DFT results

Crystal & Symmetry & System & Functional & Remark & Result & lab value \\
\hline
AgBrCl & P2$_{1}$/m, no. 11 & -1% uniaxial strain along [010] & HSE06+D3(BJ) & - & calculated band gap 0.0 eV & - \\
AsGeRu$_{2}$Sr & I4mm, no. 107 & - & r2SCAN & - & lattice constant a 4.252 Å; lattice constant c 10.63 Å; density 7.556 g/cm³; mean distance to the nearest neighbour 2.608 Å & - \\
Sc2GeSe & P63/mmc & on the lattice of Sc2GeTe & HSE06 & - & lowest optical phonon at the zone centre (negative if imaginary) 51.86 cm⁻¹ & - \\
HfNb2N & P4/nmm & - & HSE06 & without LO-TO splitting & highest zone-center phonon frequency 564 cm-1 & - \\
Al$_{2}$GaN$_{3}$ & I-4m2, no. 119 & at 3 GPa & mBJ & - & calculated band gap 4.4 eV & Al2GaN3 (alloy, P63mc): band gap 4.87 eV (film, optical transmittance and reflectance) \\
ordered Ba$_{0.75}$Sr$_{0.25}$C$_{2}$ & C2, no. 5 & +1.8% shear strain between [100] and [010] & PBEsol+D3(BJ) & - & calculated band gap 2.1 eV & - \\
CaLa$_{7}$Zn$_{2}$ & Amm2, no. 38 & - & r2SCAN & - & formation energy -0.1 eV/atom & - \\
CuGaMg$_{2}$Se$_{4}$ & I-42m, no. 121 & - & HSE06 & - & calculated band gap 2.2 eV & - \\
Mo$_{2}$TaW & Cmmm, no. 65 & - & optB88-vdW & doubtful: it includes the strain energy of another functional's geometry & formation energy -0.1 eV/atom & - \\
ScAg2Sb & P4/mmm & - & PBEsol & - & lowest optical phonon at the zone centre (negative if imaginary) 56.12 cm⁻¹; resistivity from phonons at 300 K (in the basal plane) 16.56 μΩ cm; resistivity from phonons at 300 K (along c) 39.91 μΩ cm; electron-phonon coupling constant λ 0.286; electrons' mean free path at 300 K 9.116 nm & - \\
PtAu2Cu4 & I4/mmm & - & r²SCAN+SOC & - & density of states within about 0.2 eV of the Fermi level 0.315 states/eV per atom & - \\
Ag$_{2}$BGaSSe$_{3}$ & P1, no. 1 & -1% biaxial strain in the (001) plane & PBEsol & - & energy relative to the unstrained cell 0.925 meV/atom; mean in-plane stress, positive in tension -0.732 GPa & - \\
Au$_{2}$GeS$_{3}$ & Cc, no. 9 & - & HSE06 & - & volume 24 Å³/atom & - \\
BiORbTe & R3m, no. 160 & - & r²SCAN+rVV10 & doubtful & hole mass (harmonic mean over directions) 0.273 m_e & - \\
Ba$_{3}$CdSrZn & Amm2, no. 38 & - & r2SCAN & - & volume 44 Å³/atom & - \\
Ti5Co & Cmmm & - & LDA & - & calculated band gap 0.0 eV & - \\
AuV$_{2}$ & C2/m, no. 12 & -2.4% uniaxial strain along [001], other dimensions held & PBEsol & - & lowest optical phonon at the zone centre (negative if imaginary) 104.7 cm⁻¹ & - \\
Ta$_{2}$Tl & I4/mmm, no. 139 & - & r2SCAN & - & volume 19 Å³/atom & - \\
Mg2ScIn & P4/mmm & - & PBEsol & - & elastic constant C13 31.88 GPa; elastic constant C33 93.76 GPa; elastic constant C44 47.12 GPa; Poisson's ratio (Hill average) 0.286 & - \\
Cu$_{4}$ZnZr & F-43m, no. 216 & - & r2SCAN & - & formation energy -0.2 eV/atom & - \\
WTaNbRu3 & P4mm & - & r²SCAN+rVV10 & - & density of states within about 0.2 eV of the Fermi level 0.788 states/eV per atom & - \\
MgScIrGe & F-43m & - & PBEsol & without LO-TO splitting & highest zone-center phonon frequency 326 cm-1 & - \\
Hf3ZrC & Pm-3m & - & HSE06 & - & formation energy -0.3 eV/atom & - \\
Co$_{2}$GeNi$_{2}$Pb & P4mm, no. 99 & - & MACE-MPA-0 (machine-learned potential) & without LO-TO splitting & highest zone-center phonon frequency 251 cm-1 & - \\